DFT results

Ba2Au6AgZn (space group C2/m) was studied in MACE-MPA-0 (machine-learned potential) (remark: doubtful), where its bulk modulus equals 50 GPa.
Neutral antisite germanium on the cobalt sublattice (14-fold site) in Co5FeGe3 (space group P63/mcm, No. 193) (36-atom simulation cell) was studied in r²SCAN, where its mean outward shift of the defect site's first shell of neighbours equals -0.008 Å and its largest shift of a host atom equals 0.386 Å.
Within r2SCAN+rVV10, the (001) face of Ni4YbP2 (space group P42/mnm, No. 136) (7.1 Å thick) is found to have a density of states within about 0.2 eV of the Fermi level of 1.211 states/eV per atom.
Within LDA, the (100) face of Au6Pd2Cr (space group C2/m, No. 12) (11.5 Å thick) (remark: not the ground state) is found to have a work function of 4.97 eV.
MnMoV2 (space group F-43m, No. 216) was studied in r²SCAN, where its volume equals 13.0 Å³/atom.
Within r²SCAN, oxygen-site chlorine in iridium oxide (IrO2) (space group Pa-3, No. 205) (1 in every 16 substituted) is found to have a density of states within about 0.4 eV of the Fermi level of 0.619 states/eV per atom.
In experiments on ZnGeP2 (I-42d), the band gap is 2.0 eV (single crystal, absorption edge and electroreflectance). Within HSE06, chalcopyrite zinc germanium phosphide is found to have a theoretical widest gap near the Fermi level of 1.911 eV and a theoretical gap between filled and empty levels of 1.911 eV.
Within PBEsol, tin-site antimony in SnCu4Ag (space group F-43m, No. 216) (1 in every 4 substituted) is found to have a density of states within about 0.4 eV of the Fermi level of 0.343 states/eV per atom.
The neutral lithium vacancy (6-fold site) in NiLi2O6I (space group R3, No. 146) (40-atom host supercell, chemical potentials taken from the elemental phases) was studied in PBEsol, where its defect formation energy equals 4.34 eV.
Vanadium-site ruthenium in scandium vanadate (ScVO4) (space group C2/c, No. 15) (1 in every 4 substituted) was studied in PBEsol, where its net spin moment of the cell equals 1 μB and its largest spin moment on one atom equals 0.413 μB.
Within BLYP, a neutral antimony interstitial in Mn2Cu2Ca3Sb4 (space group P-3m1, No. 164) (33-atom host supercell, chemical potentials taken from the elemental phases) (remark: doubtful: it includes the strain energy of another functional's geometry) is found to have a defect formation energy of 2.61 eV.
Selenium-site antimony (14-fold site) in La4N2Se3 (space group C2/c, No. 15) (1 in every 12 substituted) was studied in PBEsol, where its net spin moment of the cell equals 1 μB and its largest spin moment on one atom equals 0.380 μB.
Within PBEsol, the (10-11) face of V6HfGe6 (space group P6/mmm, No. 191) (7.8 Å thick) is found to have a surface energy of 2.09 J/m2.
Within r²SCAN, gallium-site tin (site 1 of 3) in Ga4InPt3La2 (space group C222, No. 21) (1 in every 12 substituted) is found to have a density of states within about 0.4 eV of the Fermi level of 0.495 states/eV per atom.
Within LDA, copper-site platinum in GaCu2Ti (space group Fm-3m, No. 225) (1 in every 16 substituted) is found to have a density of states within about 0.4 eV of the Fermi level of 0.429 states/eV per atom.
Within PBEsol, niobium-site silver in Ir3Nb (space group Pm-3m, No. 221) (doped with 25% silver) is found to have a density of states within about 0.4 eV of the Fermi level of 0.714 states/eV per atom.
Within HSE06, Cd substituting for Cu in CuHgF5 (space group C2/m) (1 in 4) (remark: doubtful: it includes the strain energy of another functional's geometry) is found to have a substitution energy of 0.01 eV.
Sulfur-site bismuth (site 8 of 8) in HgCd3S4 (space group P1, No. 1) (1 in every 16 substituted) was studied in HSE12 (remark: doubtful), where its net spin moment of the cell equals 1 μB and its largest spin moment on one atom equals 0.290 μB.
Within r2SCAN+rVV10, Pd9NbHf2 (space group P4/mmm, No. 123) is found to have a density of states within about 0.4 eV of the Fermi level of 0.713 states/eV per atom.
IrV2C (space group R3m, No. 160) was studied in r2SCAN+D3(BJ)-ATM+SOC, where its theoretical band gap equals 0.00 eV.
A neutral Ca vacancy in CaCuAs (space group P-6m2) (24-atom cell) was studied in r²SCAN, where its mean outward shift of the defect site's first shell of neighbours equals -0.010 Å and its largest shift of a host atom equals 0.077 Å.
Within r²SCAN, Sn2VNb4 (space group R-3m, No. 166) is found to have a volume of 18.5 Å³/atom.
The (11-20) surface of RbNbCl6 (space group R-3) (9.4 Å film) was studied in MS0, where its ionization energy equals 7.84 eV.
Within HSE06, the (010) face of AgScSrTe3 (space group P21/m, No. 11) (8.5 Å thick) is found to have an electron affinity of 3.30 eV.